{"formula": "MgCd2HgSe4", "sg": "I-42m", "xc": "LDA", "computed bandgap [eV]": 0.57}
{"formula": "AgTiF6", "sg": "No. 2", "case": "(001) plane strained biaxially by +1.5%", "xc": "HISS", "maximum site-projected spin moment [μ_B]": 0.768, "strain energy [meV per atom]": 0.342, "average in-plane stress (tensile positive) [GPa]": 0.162}
{"formula": "In2Te5", "sg": "No. 87", "xc": "MACE-MPA-0 (machine-learned potential)", "Voigt–Reuss–Hill shear modulus [GPa]": 11.35, "aggregate Young's modulus Y (VRH) [GPa]": 26.29, "elastic constant C11 [GPa]": 24.44, "elastic constant C12 [GPa]": -1.81, "elastic constant C13 [GPa]": 9.43, "elastic constant C33 [GPa]": 46.53}
{"formula": "Sn2TaNbO7", "sg": "Cm", "xc": "PBEsol", "ΔEf [eV per atom]": -2.20}
{"formula": "Y4S4TeSe", "sg": "C2/m", "xc": "PET-MAD-S 1.6 (machine-learned potential)", "frequency of the lowest Γ-point optical mode (negative values denote imaginary frequencies) [1/cm]": 34.85}
{"formula": "WC-type ZrTe", "case": "uniaxial strain ∥ [11-20]: +1.5%", "xc": "LAK", "volume per atom [Å³/atom]": 25.3, "experimental value": "unstrained ZrTe (P-6m2): volume = 23.63 Å³/atom (diffraction)"}
{"formula": "AlAgS2", "sg": "No. 194", "xc": "PBEsol", "εs": 10.2}
{"formula": "rhombohedral TiBaO3", "sg": "No. 160", "case": "uniaxial strain ∥ [1-100]: -1.6%", "xc": "r²SCAN", "frequency of the lowest Γ-point optical mode (negative values denote imaginary frequencies) [1/cm]": 131.6}
{"formula": "TlBa2SbO6", "sg": "No. 87", "xc": "LDA", "frequency of the lowest Γ-point optical mode (negative values denote imaginary frequencies) [1/cm]": 34.78}
{"formula": "AlCuPt2", "sg": "No. 225", "xc": "PBEsol", "ΔEf [eV per atom]": -0.66}
{"formula": "GaSc2YN4", "sg": "No. 25", "xc": "PET-OMAD-S (machine-learned potential)", "B0 [GPa]": 134}
{"formula": "LaAu2Si2", "sg": "I4/mmm", "xc": "r²SCAN", "density of electronic states g(E) within roughly 0.2 eV on either side of the Fermi level [states/eV per atom]": 0.264}
{"formula": "ZrSr4Ba2O8", "sg": "No. 139", "xc": "SevenNet-0 (machine-learned potential)", "B0 [GPa]": 83}
{"formula": "AlZn2NaSe3S", "sg": "No. 8", "xc": "HSE06", "remark": "doubtful", "reciprocal of the direction-averaged inverse hole effective mass [m_0]": 0.504}
{"formula": "CMo2", "sg": "No. 164", "xc": "r2SCAN+rVV10", "volume per atom [Å³/atom]": 12.4}
{"formula": "Mo2AgLaO8", "sg": "No. 82", "case": "at 10 gigapascals", "xc": "RS-DDH+SOC", "computed Eg^dir [eV]": 3.811}
{"formula": "MgAgInTe3", "sg": "Cm", "xc": "r²SCAN", "remark": "without LO-TO splitting", "highest-frequency Γ mode without LO–TO splitting [1/cm]": 257}
{"formula": "NOClF4", "sg": "No. 108", "case": "at 3 gigapascals", "xc": "r2SCAN+D3(BJ)", "lattice parameter a [Å]": 5.958, "unit-cell edge length c [Å]": 9.952, "density ρ [g/cm³]": 2.660, "mean nearest-neighbor separation [Å]": 1.588, "smallest first-neighbour distance of chlorine [Å]": 1.734, "d_max from Cl to its first coordination shell [Å]": 1.880}
{"formula": "MoTiC2", "sg": "No. 160", "xc": "r²SCAN", "lattice parameter a [Å]": 3.005, "unit-cell edge length c [Å]": 15.75, "density ρ [g/cm³]": 6.788, "mean nearest-neighbor separation [Å]": 2.146}
{"formula": "Hf5Ga2C3", "sg": "R-3m", "xc": "optB88-vdW", "remark": "doubtful: it includes the strain energy of another functional's geometry", "ΔEf [eV per atom]": -0.90}
{"formula": "Cd2Sn2AsBiSb2", "sg": "No. 5", "xc": "HSE12s", "computed bandgap [eV]": 0.00}
{"formula": "MnLa2O4", "sg": "No. 139", "case": "at 16 gigapascals", "xc": "EV93", "net magnetization [μB/atom]": 0.00}
{"formula": "Ta3NaLi2O9", "sg": "No. 164", "xc": "HSE06", "volume per atom [Å³/atom]": 12.2}
{"formula": "Cd2Mg2Ca", "sg": "No. 139", "case": "cell parameters taken from CaMg2Zn2", "xc": "PET-OMat-S (machine-learned potential)", "remark": "without LO-TO splitting", "highest-frequency Γ mode without LO–TO splitting [1/cm]": 287}